Calculated properties

At the r²SCAN level, Ti2VSi2 in P4/mbm shows an average DOS within approximately ±0.2 eV of the Fermi level of 0.495 states/eV per atom.
According to PBEsol, a substitutional Ge impurity at the Sn site in AuIn3SnSb in Pmm2 (substitution level 1/4) has an average DOS within approximately ±0.4 eV of the Fermi level of 0.478 states/eV per atom.
According to rVV10, the (110) surface plane of RhAuCu2 in P4/mmm (film 5.8 angstroms in thickness) has an average DOS within approximately ±0.2 eV of the Fermi level of 1.218 states/eV per atom.
According to r²SCAN, Zr substituting for Ca in CaC6 in P63/mmc (1 in 8) has an average DOS within approximately ±0.4 eV of the Fermi level of 0.176 states/eV per atom.
At the PBEsol level, a substitutional Ag impurity at the Mo site in wolframite-type magnesium molybdate (dopant: Ag, 12.5%) shows a calculated maximum bandgap in the neighbourhood of the Fermi energy of 1.077 eV and a calculated energy gap between occupied and unoccupied states of 0.000 eV. When undoped MgMoO4 (C2/m) is measured, the band gap is 4.97 eV (single crystal, optical absorption edge).
At the r²SCAN level, La2NiRuO6 in P21/c shows an E_f of -2.5 eV per atom.
At the PBEsol level, the (010) surface of Pd5Sn in C2/m (8.0 Å film) shows a calculated energy band gap of 0.0 eV.
At the PBEsol level, FeCo3Ga2 in P4/mmm shows an elastic tensor component C13 of 171.7 GPa, an elastic tensor component C33 of 264.1 GPa, an elastic tensor component C44 of 129.5 GPa, a largest atomic spin magnetic moment of 2.815 μB, a Poisson's ratio from the Hill-averaged bulk and shear moduli of 0.317 and a speed of sound (longitudinal, polycrystalline) of 5.917 km/s.
At the r2SCAN+rVV10 level, a neutral Cr vacancy in Ca3CrN3 in Cmcm (28-atom supercell, elemental reference states) (remark: doubtful: it includes the strain energy of another functional's geometry) shows an energy of formation of 4.4 eV.
At the PBEsol level, EuCrO3 in Pnma (remark: not the ground state) shows an average DOS within approximately ±0.4 eV of the Fermi level of 1.431 states/eV per atom, a spin polarisation of the electronic states near the Fermi level of 99.64 % and a largest atomic spin magnetic moment of 6.323 μB.
At the r²SCAN level, CaLaGeSn in C2 shows a cell volume per atom of 29 Å3/atom.
According to r2SCAN+SOC, a neutral vanadium vacancy in V3Mo5 in Im-3m (32-atom supercell, Mo-rich conditions) has an energy of formation of 3.7 eV.